DFT results

Q: What does PBE give for omega-Ti (under uniaxial strain of +0.5% in the [11-20] direction)?
A: The softest optical mode frequency at q = 0 (negative if unstable) is 136.9 cm⁻¹.

Task: estimate the PBEsol result for CrB-type MoB.
Answer: density ρ 8.725 g/cm3, ⟨d_NN⟩ 2.073 Å, unit-cell parameter a 3.131 Å, b 8.458 Å, c lattice constant 3.069 Å and average distance from the Mo site to its 7 nearest neighbors 2.342 Å
As measured, MoB (Cmcm) has a density of 8.4 g/cm³ (β) and a = 3.142, b = 8.496, c = 3.072 Å (on the paper's own axes).

Q: What does HSE06 give for O4 Ta1 Y1 in Cmmm?
A: The computed E_g is 4.2 eV.
In the lab, O4 Ta1 Y1 (phase not stated) shows an optical gap of 5.1 eV (undoped, absorption and luminescence spectra).

Q: What does LDA give for 1T-PtSe2 ((0001) plane strained biaxially by -3%, remaining dimensions unchanged)?
A: The density of states within about 0.2 eV of the Fermi energy is 0.260 states/eV per atom, the avg. Fermi velocity v_F is 5.162 10⁵ m/s, the total energy per atom referenced to zero strain is 33.60 meV atom⁻¹ and the avg. in-plane stress (+ = tension) is -9.483 GPa.

Q: What does Tersoff (force field) give for zinc-blende Si0.5Ge0.5 (biaxial ε_∥ = +0.5%, (001) plane) (remark: without LO-TO splitting)?
A: The ω_max(Γ) is 446 cm⁻¹.
Experimentally, Si0.5Ge0.5 (diamond-type random alloy, Fd-3m) has a highest zone-centre phonon of 490 cm⁻¹ (film, 300 K, Raman scattering).

Task: estimate the MACE-MPA-0 (machine-learned potential) result for AuAlSe2 in P3m1.
Answer: bulk elastic modulus 47 GPa

Q: What does PBEsol give for Al2 As2 Ga1 P1 in P3m1 (biaxial ε_∥ = -1%, (0001) plane)?
A: The unit-cell parameter a is 3.922 Å, the c lattice constant is 9.757 Å, the density ρ is 3.891 g/cm3, the ⟨d_NN⟩ is 2.397 Å, the minimum first-shell coordination distance d_min of P is 2.360 Å and the longest center-to-vertex distance in the P coordination polyhedron is 2.386 Å.

Task: estimate the PBE result for a sheet of AlGaCuS4 (remark: doubtful).
Answer: workfunction 6.6 eV